Calculated properties

Formula & Space group & Case & Functional & Remark & Calculated energy band gap [eV] & experiment \\
\hline
Al$_3$IrNi$_2$Y$_3$ & #189 & - & AM05 & - & 0.00 & - \\
ordered Mg$_{0.5}$Cd$_{0.5}$O & #59 & (010) surface plane, 9.0 Å thin film & DFT-HSE06 & - & 2.75 & - \\
Hg2SSe & I-42d & (110) surface, 6.4 Å film & DFT-HSE06 & - & 1.53 & - \\
Zr2Nb2C3 & R-3m & - & DFT-HSE06 & - & 0.00 & - \\
Cu$_2$InPd$_8$ & #12 & - & DFT-HSE06 & - & 0.00 & - \\
Fe$_2$Pt$_2$V & - & slab model of the (001) surface, ~8 Å thick ({110} of the parent tetragonal lattice), outermost Pt replaced by Ni & DFT-r2SCAN & doubtful & 0.00 & - \\
Br$_2$Cl$_2$FrK$_2$Rb & #10 & - & DFT-HSE06 & - & 5.58 & - \\
half-Heusler MgPdSb & F-43m & - & DFT (LDA) & - & 0.00 & - \\
Bi$_2$O$_6$S & #15 & (001) surface plane, 11.7 Å thin film & DFT-r2SCAN & - & 3.71 & - \\
AuNiTaTi & #99 & (110) surface plane, 9.0 Å thin film & DFT-r2SCAN & - & 0.00 & - \\
As$_2$Be$_4$PRb & #12 & - & DFT-r2SCAN & - & 0.36 & - \\
INbSe & #216 & - & PBEsol+DMFT & doubtful: the cell's symmetry or starting geometry may have kept it from a lower structure & 0.00 & - \\
Pd$_4$Si$_4$Sr & - & slab model of the (100) surface, ~8 Å thick, indexed on the ordered crystal's axes, outermost Pd replaced by Pt & HSE12s+SOC & - & 0.00 & - \\
Pb$_4$SeSnTe$_4$ & #166 & (11$\bar{2}$0) surface plane, 9.0 Å thin film & DFT-PBEsol & - & 0.70 & - \\
Mo$_3$NiRu$_2$ & #187 & - & vdW-DF3-opt1 & - & 0.00 & - \\
Heusler Ru$_2$SiTi & - & (110) surface plane, 18.9 Å thin film & DFT-HSE06 & - & 0.00 & bulk Ru2SiTi (Fm-3m): band gap 0.24 eV (polycrystal) \\
AgCu$_2$Pt & #139 & (100) surface plane, 8.0 Å thin film & r2SCAN+SOC & - & 0.00 & - \\
BrCl$_5$Rb$_2$Ru & #107 & - & DFT-HSE06 & doubtful: the run may have ended in a false, metastable or unconverged electronic or spin state & 0.00 & - \\
BBa$_2$Ge$_2$Ir$_2$ & #12 & (010) surface plane, 10.7 Å thin film & HSE12s & - & 0.00 & - \\
Cu$_2$La$_3$Sn$_2$ & #71 & (100) surface plane, 10.9 Å thin film & DFT-PBEsol & - & 0.00 & - \\
ordered Sn$_{0.25}$Ge$_{0.5}$Si$_{0.25}$C & #82 & - & DFT-HSE06 & - & 2.37 & - \\
SeTeZr & #186 & nanosheet, 3 ML & optB86b-vdW & - & 0.00 & - \\
Au$_2$In$_3$Sb$_5$ & #12 & - & PBEsol+D3(BJ) & - & 0.00 & - \\
Cu$_2$GaLaSn & #129 & (100) surface plane, 4.4 Å thin film & HISS & - & 0.00 & - \\